First-principles data

We ran HSE06@PBE on GaIn$_{2}$P$_{3}$ in I-4m2, No. 119 (-3% biaxial strain in the (001) plane, other dimensions held) and found that its calculated smallest direct gap is 1.922 eV. When MoO3 (orthorhombic alpha-MoO3, Pnma) is measured, the smallest direct gap is 3.2 eV (nanostructure, diffuse reflectance spectroscopy). When MoO3 in Pna21 (+2.25% shear strain between [001] and [010]) is calculated with HSE06@PBE, the calculated smallest direct gap is 3.236 eV. When LuAlN2 in I41/amd (on the lattice of YAlN2) is calculated with HSE06@PBE, the calculated smallest direct gap is 2.436 eV. We ran r²SCAN on Sn$_{2}$ScKO$_{6}$ in P4/mmm, No. 123 and found that its calculated smallest direct gap is 2.796 eV. We ran r²SCAN+rVV10 on SbBN$_{2}$ in R3, No. 146 and found that its calculated smallest direct gap is 2.874 eV. We ran HSE on ScNO$_{4}$ in I4$_{1}$/amd, No. 141 and found that its calculated smallest direct gap is 5.469 eV. Measurements on PbHfO3 (perovskite, Pbam) find a band gap of 3.4 eV (optical measurement). When cubic PbHfO3 in Pm-3m is calculated with HSE, the calculated smallest direct gap is 3.516 eV. When ZrHfGe$_{2}$O$_{8}$ in I-4, No. 82 is calculated with WC, the calculated smallest direct gap is 3.970 eV. We ran GW (G0W0 from PBE) on ScAlN2 in P3m1 and found that its calculated smallest direct gap is 4.538 eV. Experimentally, In0.20Ga0.80N (alloy, P63mc) has a band gap of 2.4 eV (film, 298 K, n-type, corrected for Fermi energy using interpolated electron mass, resonant Raman scattering). We ran r²SCAN on Ga$_{4}$InN$_{5}$ in I-4m2, No. 119 and found that its calculated smallest direct gap is 1.350 eV. When a nanosheet of TiHf$_{3}$Se$_{8}$ is calculated with HSE, the calculated smallest direct gap is 0.944 eV. As measured, Al2In3P5 (alloy, P63mc) has a band gap of 2.23 eV (nanostructure, 300 K, photoluminescence). When Al$_{2}$In$_{3}$P$_{5}$ in Imm2, No. 44 is calculated with GGA-PBE, the calculated smallest direct gap is 1.502 eV.